Computed values

Si₃As₃N (space group No. 176), (0001) surface plane, 3.8 Å thick | HSE06@PBE | ionization potential: 6.2 eV
Ga₃AsSb₂ (space group No. 44), (010) surface plane, 19.3 Å thick | DFT (LDA) | ionization potential: 4.7 eV
GaPO₄ (space group No. 82), (100) surface plane, 4.9 Å thick | HSE06@PBE | ionization potential: 9.6 eV
orthorhombic GeS (space group No. 62), two-dimensional crystal, 2-layer | hybrid DFT (HSE06) | ionization potential: 5.3 eV [measured: GeS (orthorhombic (GeS-type, Pnma)): ionisation energy = 5.7 eV (photoemission)]
ZrPtS₂Se₂ (space group No. 6), two-dimensional crystal, 2-layer | rev-vdW-DF2 (remark: doubtful) | ionization potential: 5.4 eV
AlAs, thin film exposing the (110) face, ~12 Å thick, outermost As replaced by P | DFT (LDA) | ionization potential: 5.4 eV
α-Li₃N, (101̄0) surface plane, 9.4 Å thick | DFT-PBE | ionization potential: 2.8 eV
SnGeSb4Te8 (space group P2/m), sheet, 1 layer | HSE06@PBE | ionization potential: 4.9 eV